Q: What does r²SCAN-L give for BaMnOsO6 (P312) ((0001) biaxial strain, ε = -1.5%)?
A: The largest local magnetic moment (spin contribution) is 2.694 μB.

Q: What does r²SCAN give for MgV2O5 (Cmcm) (P = 12 GPa)?
A: The largest local magnetic moment (spin contribution) is 1.011 μB.

Q: What does PBEsol+U give for Ba2Fe2O5 (P4/mmm) (+−+− spin arrangement)?
A: The largest local magnetic moment (spin contribution) is 3.654 μB.
Experimentally, BaFeO2.5 (monoclinic vacancy-ordered perovskite, P21/c) has an ordered moment of 4.2 μB (for Fe, 300 K, neutron powder diffraction).

Task: estimate the revPBE0 result for C4H24Cl2N8NiO8Te4 (P-1).
Answer: largest local magnetic moment (spin contribution) 1.481 μB

Q: What does HSE give for Mn2CAs2O2 (C2/m)?
A: The largest local magnetic moment (spin contribution) is 4.420 μB.

Q: What does GGA-PBEsol give for SrCaLa2CoTe2O12 (R3)?
A: The largest local magnetic moment (spin contribution) is 2.493 μB.

Q: What does SCAN+rVV10 give for MnPdSeS3 (Cm)?
A: The largest local magnetic moment (spin contribution) is 3.108 μB.

Q: What does MGGAC give for ScCr2AlO6 (R3) (ε_[0001] = +0.8%, uniaxial)?
A: The largest local magnetic moment (spin contribution) is 2.872 μB.